DFT (PBEsol) run on Y2AuZn (Pmma) finished: cell volume per atom = 22.1 Å³/atom
r2SCAN meta-GGA run on BaSr2TeS2 (Cc, no. 9) finished: cell volume per atom = 32.9 Å³/atom
PET-OMat-S (machine-learned potential) run on AgCuAuInBi2 (Pmm2, no. 25), superlattice with a 1 + 1 repeat finished: cell volume per atom = 24.5 Å³/atom
WC run on BaAuSi (P-6m2, no. 187) finished: cell volume per atom = 26.5 Å³/atom
EAM (force field) run on WPtPd (Imm2, no. 44) finished: cell volume per atom = 16.1 Å³/atom
PET-OMat-S (machine-learned potential) run on Zr3AlC (Pm-3m, no. 221) finished: cell volume per atom = 18.5 Å³/atom
PET-MAD-S 1.6 (machine-learned potential) run on HfZr2Rh3 (Immm, no. 71) finished: cell volume per atom = 18.0 Å³/atom
DFT (PBEsol) run on Nb2Ni3 (P4/nmm, no. 129) finished: cell volume per atom = 13.3 Å³/atom
DFT (PBEsol) run on Hf3Si (Pm-3n, no. 223) finished: cell volume per atom = 19.0 Å³/atom
r2SCAN meta-GGA run on CrWMn2O8 (C2/m, no. 12), superlattice with a 2 + 2 repeat finished: cell volume per atom = 13.1 Å³/atom
r2SCAN meta-GGA run on Ti3Te (Cmcm) finished: cell volume per atom = 18.5 Å³/atom
DFT-LDA run on PdTeSe (P3m1, no. 156), superlattice with a 1 + 1 repeat finished: cell volume per atom = 21.0 Å³/atom
DFT (PBEsol) run on ordered InAs0.5P0.5 (P4/nmm, no. 129), superlattice with a 2 + 2 repeat finished: cell volume per atom = 21.5 Å³/atom
r2SCAN meta-GGA run on LaZrCo2SiGe (P2/m, no. 10), superlattice with a 1 + 1 repeat finished: cell volume per atom = 18.1 Å³/atom
HSE06 hybrid DFT run on Au4CuIn (Cmmm) finished: cell volume per atom = 17.3 Å³/atom
PET-OMat-S+D3(BJ) (machine-learned potential) run on AgCuGa2Se2Te2 (C2, no. 5) finished: cell volume per atom = 25.8 Å³/atom
AM05 run on SrCaAg2AsP (P3m1, no. 156), superlattice with a 1 + 1 repeat finished: cell volume per atom = 22.2 Å³/atom
r2SCAN meta-GGA run on InAl2NAs2 (P3m1, no. 156) finished: cell volume per atom = 20.1 Å³/atom
DFT (PBEsol) run on WIr2 (C2/m, no. 12) finished: cell volume per atom = 14.5 Å³/atom
PET-OMat-S (machine-learned potential) run on Ir4Rh (I4/m) finished: cell volume per atom = 14.4 Å³/atom
DFT (PBEsol) run on cubic antiperovskite Sr3SiO (Pm-3m, no. 221) finished: cell volume per atom = 24.8 Å³/atom [experiment: Sr3SiO (Pnma): volume = 25.54 Å³/atom (diffraction)]
SOGGA run on MgCdS2 (I-42d) finished: cell volume per atom = 23.4 Å³/atom
PET-OMAD-S (machine-learned potential) run on Ba2CaMgPb2 (P21/c, no. 14), superlattice with a 2 + 2 repeat finished: cell volume per atom = 35.1 Å³/atom
r2SCAN meta-GGA run on ZnCdC2N4 (P-3m1), 3 + 3 superlattice finished: cell volume per atom = 11.9 Å³/atom